Simulation summary

At the MS-PBEl level, YPt₂Al(112̄0) surface [#166] (6.5 Å thick film) shows a density of states within about 0.2 eV of the Fermi level of 0.484 states/eV per atom.

At the GGA-PBEsol level, TiRu₆Al₅(010) surface [#65] (12.7 Å thick film) shows a density of states within about 0.2 eV of the Fermi level of 0.877 states/eV per atom.

According to r²SCAN, a (100) film of RbO2 (about 10 Å thick, with K for the outermost Rb) has a density of states within about 0.2 eV of the Fermi level of 2.022 states/eV per atom.

According to r²SCAN, Fe₂CoPt₂Ni(110) surface [#99] (5.6 Å thick film) has a density of states within about 0.2 eV of the Fermi level of 0.780 states/eV per atom and a largest spin moment on one atom of 3.482 μB.

According to LDA, the (110) surface of CaPb [P4/mmm] (10.1 Å film) (remark: doubtful) has a density of states within about 0.2 eV of the Fermi level of 0.498 states/eV per atom.

At the LDA level, a (111) film of Cu2P (about 12 Å thick, with Pd for the outermost Cu) shows a density of states within about 0.2 eV of the Fermi level of 0.530 states/eV per atom.

At the GGA-PBEsol level, NaAlSi(100) surface [#129] (10.3 Å thick film) shows a density of states within about 0.2 eV of the Fermi level of 0.184 states/eV per atom.

At the HSE level, a (100) film of Y2Zn2Al (about 10 Å thick (on the ordered crystal's own axes), with Gd for the outermost Y) shows a density of states within about 0.2 eV of the Fermi level of 0.564 states/eV per atom, a spin polarisation near the Fermi level of -12.27 % and a largest spin moment on one atom of 7.346 μB.

According to r²SCAN, Sc₂ZnAl₂ [#127] (remark: doubtful) has a density of states within about 0.2 eV of the Fermi level of 0.361 states/eV per atom.

At the GGA-PBEsol level, SrLaPt₂As₂(112̄0) surface [#164] (4.3 Å thick film) shows a density of states within about 0.2 eV of the Fermi level of 0.329 states/eV per atom.

At the r2SCAN+rVV10+SOC level, Ta₈Mo(100) surface [#139] (14.7 Å thick film) shows a density of states within about 0.2 eV of the Fermi level of 0.889 states/eV per atom.

At the r2SCAN+rVV10 level, CoPtCuAl₅(110) surface [#99] (8.0 Å thick film) shows a density of states within about 0.2 eV of the Fermi level of 0.342 states/eV per atom, a spin polarisation near the Fermi level of 4.21 % and a largest spin moment on one atom of 1.162 μB.

At the OFR2 level, Zr₃Co₂PdAl₃(101̄0) surface [#189] (18.0 Å thick film) shows a density of states within about 0.2 eV of the Fermi level of 0.722 states/eV per atom.

At the LDA level, Zr₂Ni₇(001) surface [#12] (11.9 Å thick film) shows a density of states within about 0.2 eV of the Fermi level of 1.103 states/eV per atom.

At the PBEsol+D3(BJ) level, GaSnBi(110) surface [#107] (12.2 Å thick film) (remark: doubtful) shows a density of states within about 0.2 eV of the Fermi level of 0.439 states/eV per atom.

At the GGA-PBEsol level, LaIr₂GeP(100) surface [#129] (8.3 Å thick film) shows a density of states within about 0.2 eV of the Fermi level of 0.619 states/eV per atom.

According to r2SCAN+SOC, the (100) surface of W3Si4 [I4/mmm] (6.3 Å film) has a density of states within about 0.2 eV of the Fermi level of 0.595 states/eV per atom.

At the TM level, the (001) surface of CrPd2Au6 [C2/m] (18.2 Å film) (remark: not the ground state) shows a density of states within about 0.2 eV of the Fermi level of 0.506 states/eV per atom, a spin polarisation near the Fermi level of 33.45 % and a largest spin moment on one atom of 3.550 μB.

According to r²SCAN, MnFe3 [P4/mmm] has a density of states within about 0.2 eV of the Fermi level of 0.581 states/eV per atom, a mean Fermi velocity of 3.253 10⁵ m/s, a spin polarisation near the Fermi level of 26.11 % and a largest spin moment on one atom of 2.625 μB.

According to HSE, Y₆PSe₃S₂(010) surface [#12] (11.8 Å thick film) has a density of states within about 0.2 eV of the Fermi level of 0.329 states/eV per atom.

According to r²SCAN, UAsS [P4/nmm] has a density of states within about 0.2 eV of the Fermi level of 0.821 states/eV per atom, a spin polarisation near the Fermi level of 69.95 % and a largest spin moment on one atom of 2.381 μB. Experimentally, UAsS (P4/nmm) has an ordered moment of 1.24 μB (for U, 4 K, neutron powder diffraction).

According to GGA-PBEsol, MnCo₄Al₅ [#123] has a density of states within about 0.2 eV of the Fermi level of 0.478 states/eV per atom, a spin polarisation near the Fermi level of -17.36 % and a largest spin moment on one atom of 1.950 μB.

At the vdW-DF3-opt2 level, Pd₃Au₃Cu₂(100) surface [#71] (7.8 Å thick film) shows a density of states within about 0.2 eV of the Fermi level of 0.495 states/eV per atom.

At the GGA-PBEsol level, a film with its surfaces parallel to the (100) planes of HfTaSi (~11 Å thick, indexed on the ordered crystal's axes, outermost Ta replaced by Nb) shows a density of states within about 0.2 eV of the Fermi level of 0.747 states/eV per atom.